Bi1 O6 Pb2 Ta1 (Amm2) (biaxial ε∥ = +1.6%, (001) plane) was studied in PBE, where its lattice constant a equals 8.240 Å, its unit-cell parameter b equals 6.496 Å, its lattice parameter c equals 6.691 Å, its ρ_calc equals 8.349 g/cm^3, its mean nearest-neighbour distance equals 2.089 Å and its shortest Ta nearest-neighbour distance equals 1.847 Å.
zincblende hafnium monocarbide was studied in LDA (remark: doubtful: it includes the strain energy of another functional's geometry), where its total energy with respect to the P63mc structure equals 101.5 meV atom⁻¹.
Within optB88-vdW, B2 N1 P1 (Cmm2) is found to have a lowest q = 0 optical phonon frequency ν_opt (minus sign if imaginary) of 43.65 cm^-1.
ordered Na0.5Li0.5BaSb (P-62m) was studied in PET-OMat-S (machine-learned potential), where its ΔEf equals -0.87 eV per atom.
Within PBEsol, Al1 Ni4 Ti1 (F-43m) (biaxial ε∥ = -2.4%, (001) plane) is found to have a mean density of states in a window of roughly ±0.2 eV centred on EF of 0.844 states/eV per atom, a strain-induced change in total energy of 13.21 meV atom⁻¹ and a mean in-plane stress (negative in compression) of -7.261 GPa.
In1 N3 Sc2 (P-3m1) was studied in r²SCAN, where its lowest q = 0 optical phonon frequency ν_opt (minus sign if imaginary) equals 123.5 cm^-1, its average high-frequency dielectric constant equals 8.377, its n∞ (orientational average) equals 2.894 and its linear birefringence (e-ray index minus o-ray index) equals -0.048.
Within PBE, Mn1 Nb1 O4 (Cmmm) (remark: not the ground state; doubtful: it includes the strain energy of another functional's geometry) is found to have a ΔEf of -2.22 eV per atom.
Hg2ClI (I4mm) (+1% uniaxial strain along [110]) was studied in LDA, where its strain-induced change in total energy equals 0.361 meV atom⁻¹ and its σ (uniaxial, tension positive) equals 0.391 GPa.
Within PBE, YCr2Ge (Ama2) is found to have a ΔEf of -0.06 eV per atom.
TaNbN2 (P-6) (-0.5% biaxial strain in the (0001) plane) was studied in PBEsol, where its volume equals 11.2 Å3/atom.
Within PET-MAD-S 1.6 (machine-learned potential), C3 N1 Zr4 (Pm-3m) is found to have a G_VRH of 161.6 GPa, an E_Hill of 386.9 GPa, an elastic stiffness c11 of 471.4 GPa, an elastic stiffness c12 of 83.50 GPa and an elastic stiffness c44 of 143.1 GPa.
C2 N3 Nb3 Zr2 (R3m) was studied in r²SCAN, where its volume equals 11.5 Å3/atom.
Within MACE-MPA-0 (machine-learned potential), Ba1 O9 Sn3 Sr2 (P-3m1) is found to have a bulk modulus of 137 GPa.
ordered GaHf0.5Zr0.5P2F (Imm2) (at 8 GPa) was studied in PBE0, where its computed electronic band gap equals 0.00 eV.
Within LDA, ordered Hf0.5Zr0.5Cl4 (P2) (biaxial ε∥ = -0.75%, (001) plane) is found to have a computed electronic band gap of 3.36 eV.
Within PBE, hexagonal-diamond Ge (P63/mmc) is found to have an elastic stiffness c44 of 35.97 GPa.
Experiment gives CoAl2O4 (Fd-3m) a highest zone-centre phonon of 751 cm⁻¹ (powder, Raman). Within PET-OMat-S (machine-learned potential), CoAl2O4 (Fd-3m) (remark: without LO-TO splitting) is found to have a maximum zone-center phonon frequency (no LO-TO splitting) of 744 cm^-1.
Within PBEsol, MoW4Ge3Si7 (Cm) is found to have an avg. NN distance at the Mo site (10 neighbors) of 2.636 Å.
Within PET-OMAD-S (machine-learned potential), β-molybdenum digermanide (I4/mmm) (at 3 GPa) (remark: without LO-TO splitting) is found to have a maximum zone-center phonon frequency (no LO-TO splitting) of 257 cm^-1.
O6 Rb1 Re2 (Fd-3m) was studied in r²SCAN (remark: doubtful: it includes the strain energy of another functional's geometry), where its ΔEf equals -1.76 eV per atom.
Experiment gives GaN (P63mc) an electronic permittivity of 5.2 (wurtzite, averaged over three Cartesian directions) and a refractive index of 2.4 (wurtzite, at 555 nm, 300 K). wurtzite GaN (P63mc) was studied in PBEsol, where its average high-frequency dielectric constant equals 6.077 and its n∞ (orientational average) equals 2.465.
Within PBE+U, NaAgFeO2 (Cmc21) is found to have a lattice constant a of 2.983 Å, a unit-cell parameter b of 10.90 Å and a lattice parameter c of 8.451 Å.
Within PBE, cesium tetrabromozincate (Cs2ZnBr4) (Pnma) (under uniaxial strain of +1.5% in the [010] direction, other dimensions fixed) is found to have a me* of 0.39 m0.
Within MACE-MPA-0 (machine-learned potential), Cr2MoO9 (P-3m1) (remark: without LO-TO splitting) is found to have a maximum zone-center phonon frequency (no LO-TO splitting) of 713 cm^-1.